MoSeTe₃Zr (P3m1)
functional: MGGAC
density of electronic states g(E) within roughly 0.4 eV on either side of the Fermi level: 0.292 states/eV per atom

(112̄0)-oriented ordered BaCd₀.₅Zn₀.₅OS surface (P3m1), 8.2 Å film
functional: HISS
theoretical E_gap: 3.88 eV

Mg5SSe4 (Immm)
functional: PET-OMat-S (machine-learned potential)
B0: 63 GPa

Ag₃F₈V (C222), neutral Ag vacancy (2-fold site), 36-atom cell
functional: DFT-HSE06
density of electronic states g(E) within roughly 0.4 eV on either side of the Fermi level: 0.126 states/eV per atom
spin polarization around the Fermi energy: -99.31 %
M_tot per cell: 1 μ_B
maximum spin magnetic moment on a single atom: 0.605 μ_B

TeSeO4 (Ima2)
functional: DFT-r2SCAN
median photon energy of the optical transitions: 6.829 eV

ordered Sc₀.₂₅Ga₀.₁₂₅Al₀.₆₂₅N (Cm), neutral N vacancy (next to 3 Al and 1 Sc), 32-atom cell
functional: DFT-PBEsol
theoretical maximum gap around the Fermi energy: 1.357 eV
theoretical gap between the highest occupied and lowest unoccupied levels: 0.000 eV

(100)-oriented RhRuSi₂Sr surface (I4̄m2), 6.2 Å film
functional: DFT (LDA)
vacuum work function: 3.72 eV

ordered ZrW₀.₅Mo₀.₅C₂ (P2/m), neutral Zr-on-W antisite defect, 32-atom cell, from the pure elements
functional: DFT-HSE06
remark: doubtful: it includes the strain energy of another functional's geometry
defect formation enthalpy ΔHf: -1.89 eV

(100)-oriented AsCo₂LaN surface (Cmcm), 5.6 Å film
functional: r²SCAN+rVV10
vacuum work function: 3.81 eV

NbTe₄ (P4/mcc)
functional: DFT-HSE06
cell volume per atom: 29.4 Å^3/atom
experiment: volume 28.88 Å³/atom (diffraction)

(001)-oriented BaIn₂Ir surface (Cmcm), 8.1 Å film
functional: MACE-MPA-0 (machine-learned potential)
surface formation energy: 0.65 J m-2

HfZn₈ (I4/mmm)
functional: vdW-DF-C09
cell volume per atom: 14.5 Å^3/atom

LaSc₂Zn (P4/mmm), Zr on the Sc site, 1 in 16
functional: DFT-HSE06
substitution energy: 0.34 eV

Ag₃Sn, (0001) slab, about 7 Å thick
functional: DFT-PBEsol
vacuum work function: 4.55 eV

BaO₂SSn (P4/mmm)
functional: SevenNet-l3i5 (machine-learned potential)
cell volume per atom: 18.5 Å^3/atom

(001)-oriented CoO₃Te surface (Pnma), 10.5 Å film
functional: DFT-HSE06
remark: not the ground state
ionization potential: 6.54 eV